First-principles data

Within MACE-MPA-0 (machine-learned potential), Ruddlesden-Popper Ba2ZrO4 is found to have a volume of 17.6 Å³/atom. As measured, Ba2ZrO4 (I4/mmm) has a volume of 17.16 Å³/atom (diffraction).

Within DFT-PBE, ordered Cs0.5Li0.5PbCl3 (P4/mmm) is found to have an energy of formation of -1.46 eV/atom.

rock-salt ZrN (Fm-3m) (-1.5% biaxial strain in the (001) plane) was studied in SCAN, where its volume equals 11.8 Å³/atom. As measured, unstrained ZrN (Fm-3m) has a volume of 11.99 Å³/atom (diffraction).

Within DFT-PBEsol, CoPtNi6 (P4/mmm) is found to have a density of states within about 0.2 eV of the Fermi level of 1.460 states/eV per atom, a spin polarisation near the Fermi level of -71.31 % and a largest spin moment on one atom of 1.768 μB.

Within DFT-PBE, FeCo9 (Amm2) (-2% uniaxial strain along [010]) is found to have a volume of 10.9 Å³/atom.

ordered Sc0.125In0.875N (C2/m) (-2% strain applied along the [001] axis) was studied in DFT-PBE, where its lattice constant a equals 21.77 Å, its lattice constant b equals 3.340 Å, its lattice constant c equals 5.624 Å, its density equals 7.829 g/cm³, its mean distance to the nearest neighbour equals 2.305 Å and its shortest distance from N to its first shell of neighbours equals 2.290 Å.

Within DFT-PBE, NaCl-type GdN (+1% (110) biaxial strain, out-of-plane dimension fixed) (remark: without LO-TO splitting) is found to have a top optical phonon of 119 cm-1.

Within vdW-DF-cx, rhombohedral MoS2 ([0001]–[11-20] shear strain: +0.75%) (remark: doubtful: the result may have an error that comes from the set-up or the analysis) is found to have a mean electron mass of 0.61 m_e. In experiments on MoS2 (P63/mmc), the electron mass is 0.85 m_e (approximate, electron-doped surface layer, density of order 1e13 cm-2, ARPES).

LiCu7O4 (P2/m) was studied in MACE-MPA-0+D3(BJ) (machine-learned potential), where its shear modulus (Hill average) equals 9.38 GPa, its Young's modulus (Hill average) equals 27.39 GPa, its Poisson's ratio (Hill average) equals 0.461, its longitudinal speed of sound in a polycrystal equals 4.782 km/s, its transverse speed of sound in a polycrystal equals 1.289 km/s and its elastic Debye temperature equals 188.0 K.

Ga2CuIn (P4/mmm) was studied in DFT-PBEsol, where its resistivity times mean free path, ρλ (mean over directions) equals 5.972 10⁻¹⁶ Ω m², its resistivity times mean free path, ρλ (in the basal plane) equals 6.122 10⁻¹⁶ Ω m², its resistivity times mean free path, ρλ (along c) equals 5.692 10⁻¹⁶ Ω m² and its Poisson's ratio (Hill average) equals 0.474.

Within MACE-MPA-0 (machine-learned potential), BaSrSnZrO6 (F-43m) is found to have a volume of 14.6 Å³/atom.

Within DFT-PBE, ordered YSc1.5AlIn0.5N4 (Pmm2) ([100]–[010] shear strain: +3.6%) is found to have a mean electron mass of 0.33 m_e.

Within DFT (LDA), TiInO3 (R3c) is found to have a volume of 11.0 Å³/atom.

Within SevenNet-l3i5 (machine-learned potential), Au2PbPSb (Amm2) (+3% biaxial strain in the (001) plane) is found to have a volume of 27.1 Å³/atom.

Within DFT-PBEsol, Ti2IrPtSi4 (Pm) is found to have a computed band gap of 0.00 eV.

Within DFT-PBE, BaCu (P6_3/mmc) is found to have a volume of 36.4 Å³/atom.

Cd4S2SeTe (R3m) (+1% biaxial strain in the (0001) plane) was studied in DFT-PBEsol, where its lattice constant a equals 4.324 Å, its lattice constant c equals 41.75 Å, its density equals 5.310 g/cm³, its mean distance to the nearest neighbour equals 2.584 Å, its shortest distance from Cd to its first shell of neighbours equals 2.516 Å and its longest distance from Cd to its first shell of neighbours equals 2.809 Å.

Within PET-OMat-S (machine-learned potential), Ta3Zr5Si8 (Pmm2) is found to have a volume of 17.5 Å³/atom.

Sb2O3 (Pccn) (-0.5% biaxial strain in the (010) plane) was studied in DFT-PBEsol, where its computed band gap equals 1.91 eV. Measurements on unstrained Sb2O3 (Pccn) find a band gap of 3.32 eV (powder, UV-Vis diffuse reflectance).

Hf (Im-3m) was studied in DFT-r2SCAN, where its density of states within about 0.2 eV of the Fermi level equals 1.857 states/eV per atom and its mean Fermi velocity equals 3.915 10⁵ m/s.

Within PET-MAD-S 1.6 (machine-learned potential), ordered ZnS0.6Se0.4 (R3m) (+1% strain applied along the [1-100] axis) is found to have an energy relative to the unstrained cell of 0.558 meV/atom and a uniaxial stress, positive in tension of 0.872 GPa.

Within DFT-PBEsol, Pb4C3Ge (P6_3mc) is found to have a computed band gap of 0.00 eV.

Within DFT-r2SCAN, LuNi2B2C (I4/mmm) (external pressure of 6 GPa) is found to have a density of states within about 0.2 eV of the Fermi level of 0.462 states/eV per atom.

ordered BiSbS1.5Te1.5 (Cm) (biaxially strained by -2% in the (010) plane) was studied in MACE-MPA-0+D3(BJ) (machine-learned potential), where its energy relative to the unstrained cell equals 4.444 meV/atom and its mean in-plane stress, positive in tension equals -1.291 GPa.

Within DFT-PBE, ordered BaHf0.5Zr0.5O3 (P4/mmm) is found to have a computed smallest direct gap of 3.521 eV.

Within DFT-r2SCAN, CaCdZn2O4 (Amm2) (biaxially strained by +1.5% in the (010) plane) is found to have a mean electron mass of 0.24 m_e.

Within DFT-PBE, ordered Ga0.75Al0.25P0.25As0.75 (Amm2) (-1.6% strain applied along the [010] axis) is found to have a hole mass (harmonic mean over directions) of 0.127 m_e, an energy relative to the unstrained cell of 2.164 meV/atom and a uniaxial stress, positive in tension of -1.831 GPa.

ordered RbSnCl1.5I1.5 (Pmmm) (external pressure of 0.5 GPa) was studied in DFT-PBE (remark: doubtful: the gap is so narrow that the bands may be crossed or inverted), where its computed band gap equals 0.04 eV.

Within WC, Li2LaGa (Fm-3m) (remark: doubtful) is found to have a density of states within about 0.2 eV of the Fermi level of 0.292 states/eV per atom.

Within DFT-PBEsol, cubic NbC is found to have a volume of 11.0 Å³/atom. In the lab, it shows a volume of 11.16 Å³/atom (diffraction).

TaMo (Pm-3m) was studied in DFT-PBEsol (remark: without LO-TO splitting), where its top optical phonon equals 230 cm-1.

Within DFT-PBEsol, HfMoN2 (P-6m2) (+1% biaxial strain in the (0001) plane) is found to have a strain normal to the (0001) plane of -0.844 %.